PET-OMat-S (machine-learned potential) predicts that rhombohedral MgPb4Se2Te3 in R3m has a ΔEf of -0.43 eV/atom. r²SCAN predicts that orthorhombic ordered CdSe0.25Te0.75 in Pmm2 has a computed lowest direct bandgap of 0.984 eV. SevenNet-0 (machine-learned potential) gives cubic C2GeSc6Si in Fm-3m (+1.6% biaxial strain in the (001) plane, other dimensions held) a strain energy of 5.581 meV/atom and an average in-plane stress (tensile positive) of 3.035 GPa. r2SCAN+rVV10 predicts that trigonal TiSnTe4 (titanium tin telluride) in P3m1 (+1.5% biaxial strain in the (0001) plane) (remark: without LO-TO splitting) has a highest optical phonon frequency at Γ of 228 1/cm. HISS+SOC predicts that triclinic Au2Br5I3Tl2 in P1 has a computed E_gap of 1.26 eV. PBEsol gives TaS2F in Imma a min. optical phonon freq. at Γ (imag. as negative) of -79.58 1/cm. PET-OMat-S (machine-learned potential) predicts that rhombohedral Sn3C (tin carbide) in R-3m (remark: without LO-TO splitting) has a highest optical phonon frequency at Γ of 575 1/cm. PET-OMat-S (machine-learned potential) predicts that trigonal BaLaPd2As2 (barium lanthanum palladium arsenide) in P-3m1 has a compression modulus of 70 GPa. PBEsol gives AgHgPS4 in Pc a static εr of 13.3. HSE06 gives orthorhombic AlGa2N2P in Imm2 (+2.4% biaxial strain in the (001) plane, other dimensions held) a computed E_gap of 1.05 eV. PET-MAD-S 1.6 (machine-learned potential) gives cubic K2CaZnF6 (potassium calcium zinc fluoride) in Fm-3m (remark: without LO-TO splitting) a highest optical phonon frequency at Γ of 513 1/cm. Experimentally, Ge (P63/mmc) has a = 3.986, c = 6.577 Å (nanostructure, synchrotron X-ray diffraction). Experimentally, unstrained Ge (cubic, Fd-3m) has a density of 5.323 g/cm³ (298 K). r²SCAN predicts that lonsdaleite Ge (+2.4% biaxial strain in the (0001) plane) has a lattice constant a of 4.091 angstrom, a lattice constant c of 6.551 angstrom, a ρ of 5.081 g/cc, an avg. NN distance rNN of 2.477 angstrom, a shortest Ge–X distance (X in the first shell) of 2.477 angstrom and a longest Ge–X distance (X = first-shell neighbor) of 2.493 angstrom. r²SCAN predicts that tetragonal La3N3O4Si2 in I-4m2 has a lattice constant a of 3.661 angstrom, a lattice constant c of 21.29 angstrom, a ρ of 6.737 g/cc and an avg. NN distance rNN of 2.098 angstrom. PET-OMAD-S (machine-learned potential) predicts that orthorhombic GaAl2Sb3 (gallium aluminum antimonide) in C222 has an average lattice thermal conductivity at 300 K of 28.76 W m⁻¹ K⁻¹ and an orientation-averaged phonon thermal conductivity at 300 K for isotopically pure material of 29.25 W m⁻¹ K⁻¹. PET-OMat-S (machine-learned potential) gives stannite-type Ag2GeSe4Zn a ΔEf of -0.31 eV/atom. HSE06 predicts that Ag5AuZn4 in C2 has an electronic density of states near the Fermi level (within about 0.4 eV) of 0.231 states/eV per atom. PBEsol gives rhombohedral KNa2Au3P2 (potassium sodium gold phosphide) in R-3m a ΔEf of -0.42 eV/atom. EV93 predicts that CaIn2B2O7 in R32 (at 2 GPa) has a computed E_gap of 3.07 eV. PBEsol+D3(BJ) gives tetragonal Na2MgCdAs2 (sodium magnesium cadmium arsenide) in P-4m2 a volume per atom of 21.7 Å³ per atom. r²SCAN gives trigonal CeZrPd2Sb2 (cerium zirconium palladium antimonide) in P-3m1 (remark: not the ground state) a computed E_gap of 0.00 eV. When ZnSe0.5Te0.5 (alloy, F-43m) is measured, the band gap is 2.3 eV. HISS+SOC gives Zn2SeTe in P4/mmm a computed E_gap of 0.00 eV. PBEsol predicts that monoclinic MgZn5CdTe7 (magnesium zinc cadmium telluride) in Cm has a volume per atom of 29.5 Å³ per atom. r²SCAN gives tetragonal BeAl2Te4 (beryllium aluminum telluride) in I-4 a min. optical phonon freq. at Γ (imag. as negative) of 74.95 1/cm, an average lattice thermal conductivity at 300 K of 9.769 W m⁻¹ K⁻¹, an in-plane (⊥ c) lattice thermal conductivity at 300 K of 9.734 W m⁻¹ K⁻¹, a c-axis phonon thermal conductivity κph at T = 300 K of 9.841 W m⁻¹ K⁻¹ and an orientation-averaged phonon thermal conductivity at 300 K for isotopically pure material of 10.62 W m⁻¹ K⁻¹. rVV10 gives HfSn2SSe5 in P3m1 a ΔEf of -0.65 eV/atom.